DFT results

r2SCAN meta-GGA gives a (11$\bar{2}$0)-oriented Sm$_{2}$Mg$_{2}$NiCuBi$_{4}$ surface (#156) (remark: on (11−20)) a r2SCAN activation energy for H$_{2}$ dissociation from the gas phase of 0 eV.

DFT-LDA gives YPd4HgCd (Cmmm) a formation energy from the elements of -0.63 eV/atom.

r2SCAN meta-GGA gives CsBa$_{11}$Th$_{4}$Au$_{24}$Zn$_{8}$ (#191) a G-modulus of 17 GPa and a modulus of elasticity of 46 GPa.

r2SCAN+rVV10 predicts that PtAs$_{2}$ (platinum arsenide) (#61) has a formation energy from the elements of -0.57 eV/atom. Experiment gives PtAs2 (Pa-3) a formation enthalpy of -176 kJ/mol (give or take 0.051, at 298 K, from decomposition pressures by torsion effusion).

HSE06 hybrid DFT gives PbAs$_{2}$O$_{6}$ (#162) a formation energy from the elements of -1.28 eV/atom.

r2SCANh gives NiTi11O24 (Immm) a theoretical density of 4.40 g cm⁻³ and an E$_{hull}$ (compound itself excluded from the hull) of 50 meV/atom.

r2SCAN+rVV10 predicts that Bi$_{2}$Cr$_{4}$O$_{15}$ (bismuth chromium oxide) (#5) has a volume per atom of 15.4 Å3/atom. As measured, Bi2Cr4O15 (P-1) has a volume of 14.40 Å³/atom (293 K, diffraction).

r2SCAN meta-GGA predicts that Li$_{2}$CaZr$_{2}$N$_{4}$ (lithium calcium zirconium nitride) (#166) has a G-modulus of 127 GPa and a modulus of elasticity of 301 GPa.

r2SCAN meta-GGA predicts that hafnon (HfSiO$_{4}$) has a formation energy from the elements of -3.47 eV/atom. In experiments on it, the formation enthalpy is -2050 kJ/mol (powder, 298 K, drop solution calorimetry).

the study of doping limits (r2SCAN, against HSE06's band edges) gives LiGe2SiP3 (Pmc21) a p-type Fermi-level pinning energy above the valence-band maximum of 0.62 eV, an n-type Fermi-level pinning position below the conduction band edge of 0.60 eV and a lower of the n-type and p-type doping limits of 0.60 eV.

r2SCAN meta-GGA gives LaSc2O4 (C2/m) a magnetization M of 0.00 μ_B/atom.

r2SCAN meta-GGA gives SrRhAl$_{2}$ intermetallic (#63) a magnetization M of 0.00 μ_B/atom.

r2SCAN+U (on a learned potential's structures, which DFT didn't relax again where its forces were small, with any size correction from that potential's own relaxations) gives Mg$_{5}$NiO$_{6}$ (magnesium nickel oxide) (#38) (ion: O, by: vacancy, directions: 1) (remark: here with no correction for the supercell's size) an activation energy for oxygen migration by the vacancy mechanism along the most favourable path of 1.81 eV.

HSE06 hybrid DFT predicts that Ti$_{2}$WO$_{7}$ (titanium tungsten oxide) (#11) has a computed energy gap of 2.96 eV.

r2SCAN meta-GGA gives ThNi$_{2}$Si$_{2}$ (thorium nickel silicide) (#139) a theoretical density of 8.54 g cm⁻³, an E$_{hull}$ (compound itself excluded from the hull) of 14 meV/atom, a cohesive energy (E$_{coh}$) of 5.77 eV/atom and an electronic density of states at the Fermi level N(E$_{F}$) of 0.50 per eV per atom. Experimentally, it has a density of 8.49 g/cm³ (ThCr2Si2 type, X-ray density, X-ray diffraction).

HSE06 hybrid DFT gives RaGeSi5N8 (Pmn21) a volume per atom of 12.4 Å3/atom.

HSE06 hybrid DFT gives B$_{2}$O$_{2}$S (#193) a computed energy gap of 5.37 eV.

r2SCAN meta-GGA predicts that the (10$\bar{1}$4) facet of LaHfN$_{2}$ (lanthanum hafnium nitride) (#166) has an E$_{vac}$ − E$_{F}$ of 1.71 eV.

learned potential, on a structure that it relaxed and DFT didn't predicts that the (001) facet of Ta$_{2}$N$_{3}$ (tantalum nitride) (#115) (slab: large) has a H adsorption energy from a machine-learned potential (geometry optimized with that potential, not DFT) of -0.83 eV, a N adsorption energy from a machine-learned potential (geometry optimized with that potential, not DFT) of 1.32 eV and an adsorption energy of H relative to that of N from a machine-learned potential, on a structure relaxed with that potential rather than DFT of -2.15 eV.

r2SCAN meta-GGA predicts that Y$_{5}$Sc$_{2}$S$_{8}$ (yttrium scandium sulfide) (#71) has a theoretical density of 4.07 g cm⁻³, an E$_{hull}$ (compound itself excluded from the hull) of 10 meV/atom, a cohesive energy (E$_{coh}$) of 5.78 eV/atom and an electronic density of states at the Fermi level N(E$_{F}$) of 0.37 per eV per atom.

r2SCAN meta-GGA predicts that FeNiAl$_{2}$ intermetallic (#123) has a formation energy from the elements of -0.47 eV/atom. As measured, AlFe0.5Ni0.5 (alloy, Pm-3m) has a formation enthalpy of -89 kJ/mol (high-temperature direct synthesis calorimetry).

r2SCAN+U (on a learned potential's structures, which DFT didn't relax again where its forces were small, with any size correction from that potential's own relaxations) predicts that MoO$_{3}$ (molybdenum oxide) (#205) (ion: O, by: vacancy, directions: 3) has an oxygen vacancy migration energy for three-dimensional diffusion of 0.15 eV.

r2SCAN meta-GGA gives the (110) facet of Sc$_{2}$Os intermetallic (#140) an E$_{vac}$ − E$_{F}$ of 3.01 eV.

BEEF-vdW, on RPBE's structures gives the (010) facet of IrCu$_{3}$ intermetallic (#62) (slab: large) an adsorption energy ΔE$_{ads}$ of H$_{2}$O calculated with the BEEF-vdW functional of -0.26 eV, an adsorption energy ΔE$_{ads}$ of NH$_{3}$ calculated with the BEEF-vdW functional of -0.59 eV and an E$_{ads}$(H$_{2}$O) − E$_{ads}$(NH$_{3}$) (BEEF-vdW) of 0.33 eV.

r2SCAN meta-GGA gives Y$_{4}$TaN$_{5}$ (yttrium tantalum nitride) (#79) a G-modulus of 130 GPa and a modulus of elasticity of 309 GPa.

r2SCAN meta-GGA gives Nd$_{2}$SmPa$_{3}$O$_{12}$ (neodymium samarium protactinium oxide) (#164) a theoretical density of 8.94 g cm⁻³ and an E$_{hull}$ (compound itself excluded from the hull) of 0 meV/atom.

r2SCAN+U gives MgFe2O3 (Cmcm) a volume per atom of 11.6 Å3/atom.

r2SCAN meta-GGA gives the (100) facet of Li$_{2}$Mo$_{3}$Se$_{4}$ (lithium molybdenum selenide) (#1) (remark: may be polar) a specific surface energy of 0.51 J m⁻².

r2SCAN meta-GGA predicts that CeNb3O9 (Pna21) has a formation energy from the elements of -3.12 eV/atom.

r2SCAN meta-GGA gives HfMnNi$_{4}$ intermetallic (#216) a maximum magnetic moment on an individual atom of 3.92 μB, a magnetization of 0.76 T, a Fermi-level spin polarization magnitude of 54 % and a FM stabilisation energy against the most favourable competing order of 88 meV per magnetic atom.

r2SCAN meta-GGA gives NaMgAlB$_{26}$C$_{6}$N$_{20}$ (#149) a formation energy from the elements of -0.97 eV/atom.

r2SCAN meta-GGA predicts that Mg$_{2}$Pd$_{6}$B (magnesium palladium boride) (#164) has a theoretical density of 8.83 g cm⁻³, an E$_{hull}$ (compound itself excluded from the hull) of 61 meV/atom, a cohesive energy (E$_{coh}$) of 4.33 eV/atom and an electronic density of states at the Fermi level N(E$_{F}$) of 0.22 per eV per atom.